Simulation summary

rVV10 run on TeBr3 (Cm, No. 8), at 1 GPa finished: lowest q = 0 optical phonon frequency ν_opt (minus sign if imaginary) = 36.45 cm-1
rev-vdW-DF2 run on BaOCl (C2/m, No. 12) finished: calculated bandgap = 2.53 eV
AM05 run on hexagonal PtSn (remark: without LO-TO splitting) finished: ω_max(Γ) = 191 cm-1
HSE run on Sr2CuAgAl4Si2 (C2, No. 5) finished: polycrystalline P-wave velocity = 5.735 km/s, polycrystalline shear wave velocity = 3.525 km/s, Debye temperature (elastic) = 425.3 K
r²SCAN run on NbWMo2 (Imm2, No. 44) finished: DOS near EF (about ±0.2 eV) = 0.436 states/eV per atom, mean Fermi velocity ⟨vF⟩ = 7.617 10⁵ m/s, direction-averaged ωp = 7.366 eV, orientationally averaged ρλ figure of merit = 8.349 10⁻¹⁶ Ω m²
HSE run on RhNi7 (Fm-3m, No. 225) finished: B0 = 166 GPa
HSE run on Hf2CuGe (P4/mmm) finished: V/N = 17.5 Å³/atom
GGA-PBEsol run on LaPd2Sn2 (C2/m, No. 12) (remark: without LO-TO splitting) finished: ω_max(Γ) = 203 cm-1
PET-OMat-S (machine-learned potential) run on MgSc2SnN4 (I-42m, No. 121) finished: V/N = 14.6 Å³/atom
TASK run on Mg2Cd3Te5 (I-4m2, No. 119), +2.4% uniaxial strain along [100] finished: calculated bandgap = 2.58 eV [measured: Cd0.6Mg0.4Te (alloy, F-43m): band gap = 2.35 eV (film, 5 K)]
r²SCAN run on magnesium germanium nitride (R-3m, No. 166), -2% biaxial strain in the (10-10) plane finished: calculated bandgap = 3.12 eV [measured: MgGeN2 (Pna21): band gap = 4.28 eV (film, optical transmittance)]
GGA-PBEsol run on ZnCuSi (F-43m, No. 216) finished: lowest q = 0 optical phonon frequency ν_opt (minus sign if imaginary) = 138.8 cm-1, electron-phonon coupling strength λ = 0.363, electron MFP at 300 K = 13.60 nm
GGA-PBEsol run on NaLi3Be2S4 (Cm) finished: low-frequency dielectric constant = 17.4
r²SCAN run on Na2AgAuSe2 (P-6m2) finished: formation energy per atom = -0.67 eV per atom
BEEF-vdW run on In2Ga2S3Se (R3m, No. 160) finished: calculated bandgap = 0.87 eV
PET-OMAD-S (machine-learned potential) run on MnP-type vanadium monosulfide, +2.25% shear strain between [001] and [100] finished: strain energy per atom = 3.119 meV per atom, shear stress = 3.424 GPa